Simulation summary

crystal, symmetry, system, method, remark, mean atomic volume [Å3/atom], experimental value
ordered In0.5Al0.5N, R-3m, -, PET-MAD-S 1.6 (machine-learned potential), -, 10, -
lonsdaleite (C), P63/mmc, -, AM05, -, 6, volume = 5.66 Å³/atom (diffraction)
hexagonal NiSe, P63/mmc, -, LDA, -, 14, volume = 15.51 Å³/atom (diffraction)
Ta2GeTe, Imm2, ε_biax = -1.5% in the (010) plane, CHGNet 0.3.0 (machine-learned potential), doubtful: it relaxed to a cell whose proportions differ from the given one's by over 8%, 21, -
CuO, P42/mmc, -, RPBE, -, 12, CuO (C2/c): volume = 10.13 Å³/atom (diffraction)
Hf2Ge, I4/mcm, +1.5% biaxial strain in the (100) plane, PBEsol, -, 19, -
NbSi4C3Ge2, P3m1, external pressure of 6 GPa, SevenNet-l3i5 (machine-learned potential), -, 13, -
ReTaS2Te2, P3m1, ε_biax = -0.75% in the (0001) plane, PBE+D3(BJ), -, 21, -
Sr2HfTiO6, P4/m, -1% uniaxial strain along [001], SevenNet-0 (machine-learned potential), -, 13, -
RhTi2, I4/mcm, -, r²SCAN, -, 17, -
ordered GaTe0.5Se0.5, R3m, -, PBE+D3(BJ), -, 27, -
AlGa3In2P6, Cm, external pressure of 6 GPa, PET-OMAD-S (machine-learned potential), -, 19, -